| formula | symmetry | system | method | remark | ω_max(Γ) [cm^-1] | measured |
|---|---|---|---|---|---|---|
| 1T-TiS2 | P-3m1 | +2.4% shear strain between [1-100] and [11-20] | rVV10 | without LO-TO splitting | 349 | - |
| CoO₂Sn | P6₃/mmc | - | HISS | without LO-TO splitting | 646 | - |
| LiC2O2 | C2/m | +2% biaxial strain in the (010) plane | DFT-HSE06 | without LO-TO splitting | 1890 | - |
| MgO₃Sn | C2/m | - | DFT-PBEsol | without LO-TO splitting | 679 | - |
| GaV | Cmcm | - | DFT-r2SCAN | without LO-TO splitting | 320 | - |
| LaScS2 | P4/mmm | - | DFT-PBEsol | without LO-TO splitting | 334 | - |
| Ba4Hf3O10 | I4/mmm | at 4 GPa | DFT-r2SCAN | without LO-TO splitting | 736 | - |
| elpasolite Cl₆Cs₂FeNa | - | +2.25% shear strain between [001] and [110] | DFT-HSE06 | without LO-TO splitting | 286 | unstrained Cl6Cs2FeNa (Fm-3m): highest zone-centre phonon 299.7 cm⁻¹ (single crystal, 110 K, polarised Raman scattering) |
| AuBaLaO₄ | I4mm | - | DFT-PBEsol | without LO-TO splitting | 722 | - |
| KRbTl2O2 | Cm | -0.8% biaxial strain in the (010) plane | DFT-PBEsol | without LO-TO splitting | 359 | - |
| Pb₂SSnTe₂ | P3m1 | -1.6% biaxial strain in the (0001) plane | DFT (LDA) | without LO-TO splitting | 183 | - |
| CuGeTi₂ | P4/mmm | - | optB88-vdW | without LO-TO splitting | 299 | - |